Calculated properties

1. Heusler FeCo2In in Fm-3m, (110) surface, 4.2 Å film: MACE-MPA-0 (machine-learned potential) surface energy γ 1.4 J/m2
2. L12 PtNi₃(111) surface, 6.2 Å film: DFT (LDA) total magnetic moment per atom 0.6 μ_B/atom
3. TaNb, film, in (100) orientation,, about 10 Å thick ({100} on the underlying cubic axes), with Hf for the outermost Nb: DFT (r2SCAN) (remark: doubtful) density of states within about 0.2 eV of the Fermi energy 0.909 states/eV per atom
4. CoWP in Pnma, (001) surface, 13.4 Å film: PET-OMat-S (machine-learned potential) surface energy γ 2.3 J/m2
5. Te in Pm-3m: DFT (r2SCAN) volume per atom 32 Å^3/atom [measured: Te (P3121): volume 34.00 Å³/atom (diffraction)]
6. BiSbTe₃ in R3m, rhombohedral, 2D sheet, 1 layer: r2SCAN+rVV10 (remark: doubtful) ionization potential (IP) 5.2 eV
7. RbKGeF₆ in P3m1, trigonal: DFT (PBE) ⟨ε∞⟩ 2.033, orientationally averaged refractive index in the long-wavelength limit 1.426, ne − no -0.018
8. Al₆Se₅S, 2D sheet: DFT (PBE) ionization potential (IP) 6.0 eV
9. LiIn₂Ag in P4/mmm, tetragonal: DFT (PBEsol) density of states within about 0.4 eV of the Fermi energy 0.327 states/eV per atom, mixing enthalpy with respect to Pm3̄m LiAg₃ and Pm3̄m LiIn₃ -25.96 meV per atom
10. TiGeCSi in P3m1, trigonal: MACE-MPA-0 (machine-learned potential) (remark: doubtful: it relaxed to a cell whose proportions differ from the given one's by over 8%) formation energy from the elements 0.0 eV/atom
11. GeSi₅N₈ in R3̄m, rhombohedral, neutral N-site vacancy (next to 1 Ge and 3 Si), 28-atom cell, from the pure elements: PET-OMat-S (machine-learned potential) E_f 3.5 eV
12. WRuO₄(100) surface in Cmmm, orthorhombic, 6.8 Å film: DFT (PBE) (remark: doubtful: it includes the strain energy of another functional's geometry) surface energy γ 1.1 J/m2